G₀W₀@r2SCAN (with r2SCAN's spin-orbit coupling added) run on TlIn5P6 (P31m) finished: computed least direct gap by G0W0 with spin-orbit coupling = 1.09 eV, computed excess of the least direct gap over the band gap by G0W0 with spin-orbit coupling = 0.00 eV
r2SCAN, from the optical spectrum run on CaNi8F24 (Pm-3), wavelength: 555, thickness: 200 finished: plasma energy of the free electrons = 2.28 eV
HSE06 hybrid DFT run on Na2Mo2O7 (Cmce) finished: computed least direct gap = 4.58 eV
r2SCAN+rVV10 run on ZrTe2Br5 (C2/m) finished: computed band gap = 1.05 eV
r2SCAN meta-GGA run on MgAlTi6N8 (Fm-3m) finished: volume = 9.4 Å³/atom
r2SCAN meta-GGA run on Ti6InSb (Pm-3) finished: volume = 18.2 Å³/atom
PBEsol, with HSE06's band energies run on BeSnP2 (I-42d), carriers: electrons finished: acoustic phonons' share of the electrons' resistance, to the nearest 5% = 90 %, electrons' density-of-states mass on HSE06's bands = 0.88 mₑ
Eliashberg theory (on r2SCAN's linear response, with PBEsol's spin-orbit correction) run on Li6SnGe (P4/mmm), spin-orbit: if heavy finished: superconducting temperature by isotropic Eliashberg theory = 0.8 K, superconducting temperature by anisotropic Eliashberg theory in r2SCAN, with any correction for spin-orbit coupling = 0.8 K, electron-phonon coupling λ = 0.47, logarithmic mean energy of the phonons that couple in r2SCAN, with any correction for spin-orbit coupling = 16.1 meV, Sommerfeld coefficient γ in r2SCAN, with any correction for spin-orbit coupling = 8.89 mJ/(mol K²), London penetration depth without defects in r2SCAN, with any correction for spin-orbit coupling = 45 nm
G₀W₀@r2SCAN run on Cu4Zn3Al (R-3m), start: r²SCAN finished: lifetime of electrons at 2 eV by G0W0 = 25.9 fs, inelastic mean free path of electrons at 2 eV by G0W0 = 26.7 nm, lifetime of holes at 2 eV by G0W0 = 19.7 fs, inelastic mean free path of holes at 2 eV by G0W0 = 15.4 nm, inelastic mean free path of electrons at 5 eV by G0W0 = 4.9 nm
r2SCAN meta-GGA run on WOI4 (I4/m), (210) surface finished: work function = 5.68 eV
r2SCAN+rVV10 run on ThOSe (P4/nmm) finished: computed least direct gap = 1.16 eV; vs experiment: band gap = 1.65 eV (single crystal, single-crystal optical absorption)
r2SCAN, at 300 K with vibrations run on BaLa2ZnO5 (I4/mcm) finished: volume at 300 K with vibrations by r2SCAN = 15.58 Å³ per atom; vs experiment: volume = 15.38 Å³/atom (diffraction)
r2SCAN meta-GGA run on FeRuSi3 (P21/c) finished: density = 6.32 g/cm³, energy above competing phases = 56 meV/atom, cohesive energy = 5.39 eV/atom
MPB, on r2SCAN with the gap of HSE06 run on ZrOSe (P213) finished: least pitch of two waveguides at 532 nm = 474 nm
r2SCAN+U run on Cr2Ti3GeO11 (P-1) finished: computed least direct gap = 2.15 eV, computed band gap with spin-orbit coupling = 2.07 eV
r2SCAN meta-GGA run on Na2CuAs (Cmcm) finished: computed band gap = 0.86 eV